{"formula": "rubidium hexafluoroarsenate(V)", "sg": "R-3, no. 148", "case": "(11-20) surface, 3.9 Å film", "xc": "PET-MAD-S 1.6+D3(BJ) (machine-learned potential)", "surface formation energy [J/m^2]": 0.21}
{"formula": "SnSi3", "sg": "P-4m2, no. 115", "case": "Li_i⁰ defect, 32-atom cell", "xc": "GGA-PBE", "displacement d_max of the most displaced host atom [angstrom]": 0.048}
{"formula": "rutile zinc(II) fluoride(0 0 1) surface", "case": "7.8 Å film", "xc": "HSE06@PBE", "ionization potential [eV]": 9.47}
{"formula": "SnGeO4", "sg": "Cmmm, no. 65", "case": "V_Ge⁰ defect, 24-atom cell", "xc": "AM05", "calculated largest spacing between adjacent energy levels near the Fermi level [eV]": 0.925, "calculated gap between the highest occupied and lowest unoccupied levels [eV]": 0.000}
{"formula": "CaSrF4", "sg": "R-3m", "xc": "PBE+D3(BJ)", "volume [Å³/atom]": 15.1}
{"formula": "GeHf2N4", "sg": "P21/m", "xc": "LAK", "electron effective mass m* [m_e]": 0.47}
{"formula": "PbCdSeTe", "sg": "R3m, no. 160", "case": "P_Se defect, 1 in 7", "xc": "GGA-PBEsol", "substitutional energy [eV]": 1.39}
{"formula": "lithium metaaluminate", "sg": "P41212, no. 92", "case": "Ga_Al defect, 1 in 8", "xc": "HSE", "calculated largest spacing between adjacent energy levels near the Fermi level [eV]": 6.261, "calculated gap between the highest occupied and lowest unoccupied levels [eV]": 6.261}
{"formula": "Pt4GeSi3", "sg": "Pmc21, no. 26", "case": "Si_Ge⁰ defect, 32-atom cell", "xc": "r²SCAN", "density of states within about 0.4 eV of the Fermi energy [states/eV per atom]": 0.244}
{"formula": "Li2MnCoAs2(0 0 1) surface", "sg": "P-4m2, no. 115", "case": "12.4 Å film", "xc": "DFT-LDA", "remark": "doubtful", "density of states within about 0.2 eV of the Fermi energy [states/eV per atom]": 0.708, "spin polarization P close to the Fermi level [%]": -44.95, "maximum site-projected spin moment [μB]": 1.790}
{"formula": "tetrapalladium sulfide(1 0 0) surface", "sg": "P-421c, no. 114", "case": "7.7 Å film", "xc": "GGA-PBEsol", "density of states within about 0.2 eV of the Fermi energy [states/eV per atom]": 0.704}
{"formula": "Al2O3", "sg": "R3m", "experiment": "Al2O3 (R-3c): volume 8.48 Å³/atom (diffraction)", "xc": "GGA-PBEsol", "volume [Å³/atom]": 9.1}
{"formula": "Pt2Mo-type VNi2", "sg": "Immm", "case": "(110) surface, 10.2 Å film", "xc": "GGA-PBEsol", "density of states within about 0.2 eV of the Fermi energy [states/eV per atom]": 0.922}
{"formula": "bismuth tellurium iodide", "case": "Si_Bi defect in a sheet, under +0.75% of biaxial strain in its plane, 14.3% Si", "xc": "HSE", "remark": "doubtful", "calculated largest spacing between adjacent energy levels near the Fermi level [eV]": 0.919}
{"formula": "Ti2CoAl3(1 1 0) surface", "sg": "P4mm, no. 99", "case": "8.2 Å film", "xc": "GGA-PBEsol", "density of states within about 0.2 eV of the Fermi energy [states/eV per atom]": 0.894}
{"formula": "TiNbCo4", "sg": "F-43m, no. 216", "xc": "GGA-PBEsol", "density of states within about 0.4 eV of the Fermi energy [states/eV per atom]": 1.408}
{"formula": "PtCuAl4", "sg": "R-3m, no. 166", "case": "Pt_Al⁰ defect (10-fold site), 24-atom cell, from the pure elements", "xc": "optB88-vdW", "remark": "doubtful: it includes the strain energy of another functional's geometry", "ΔE_f [eV]": -0.17}
{"formula": "ZnIn2TeSe3", "sg": "Cm, no. 8", "xc": "PET-OMat-S (machine-learned potential)", "G_VRH [GPa]": 16.09, "Young's modulus (Voigt–Reuss–Hill average) [GPa]": 40.62, "ω_max(Γ) of the simulation cell [cm^-1]": 197.8, "energy of mixing ΔE_mix (reference states: ZnIn2Se4 and ZnIn2Te4, both in space group I-42m) [meV atom⁻¹]": 5.311, "VRH Poisson's ratio": 0.262, "polycrystalline P-wave velocity [km/s]": 3.110}
{"formula": "PbSnSSe(11-20) surface", "sg": "P3m1, no. 156", "case": "4.1 Å film", "xc": "GGA-PBEsol", "surface formation energy [J/m^2]": 0.23}
{"formula": "AgCuSn", "sg": "I4/mmm, no. 139", "xc": "PET-MAD-S 1.6 (machine-learned potential)", "remark": "without LO-TO splitting", "top zone-centre optical mode [cm^-1]": 170}
{"formula": "ullmannite-type PdSbS", "sg": "P213", "case": "(001) surface, 12.5 Å film", "xc": "r²SCAN", "remark": "doubtful: the gap is so narrow that the bands may be crossed or inverted", "calculated smallest direct gap [eV]": 0.235}
{"formula": "CdMgSSe(11-20) surface", "sg": "P3m1, no. 156", "case": "6.3 Å film", "xc": "HSE06@PBE", "calculated smallest direct gap [eV]": 3.349}
{"formula": "anti-CdCl2-type cesium monoxide(11-20) surface", "case": "6.2 Å film", "xc": "GGA-PBE", "remark": "doubtful: it includes the strain energy of another functional's geometry", "surface formation energy [J/m^2]": 0.17}
{"formula": "scandium(III) oxide", "sg": "R3m, no. 160", "experiment": "Sc2O3 (Ia-3): band gap 6.0 eV (approximate)", "xc": "HSE", "calculated smallest direct gap [eV]": 5.325}